{"compound": "MnNa6O4", "space_group": "P63mc", "method": "HSE06", "calculated least direct gap [eV]": 1.96}
{"compound": "BaLi2Sc2Te6Y2", "space_group": "R-3m", "method": "HSE06", "density [g/cm³]": 5.43, "energy above competing phases [meV/atom]": 76}
{"compound": "KNbTe2", "space_group": "P21/m", "method": "HSE06", "calculated band gap [eV]": 0.00}
{"compound": "tantalum monocarbide", "space_group": "P63/mmc", "method": "r²SCAN", "shear modulus [GPa]": 230, "Young's modulus [GPa]": 561, "experiment": "TaC (Fm-3m): shear modulus = 216 GPa (room-temperature experiment of Brown et al. 1966), Young's modulus = 560 GPa"}
{"compound": "NaCdBS3", "space_group": "Cc", "system": "wavelength: 1550", "method": "at 1550 nm, r2SCAN carried to HSE06's gap by Miller's rule", "largest phase-matched effective d at 1550 nm [pm/V]": 13.75, "phase-matched d²/n³ at 1550 nm [pm²/V²]": 17.81, "powder's d at 1550 nm [pm/V]": 9.98, "largest d for like polarisations at 1550 nm [pm/V]": 19.32}
{"compound": "europium orthosilicate", "space_group": "P21/c", "method": "r²SCAN", "formation energy [eV per atom]": -3.23}
{"compound": "Nb2O3Ti", "space_group": "P4/mmm", "system": "gap: HSE06, wavelength: 430, period: 100, width: 30, height: 150", "method": "r2SCAN+U, with independent particles", "film's refractive index n at 430 nm": 2.11, "film's extinction coefficient k at 430 nm": 2.37}
{"compound": "CsGa3Hf2Lu4O15", "space_group": "P3", "method": "r2SCANh", "volume [Å³ per atom]": 15.2}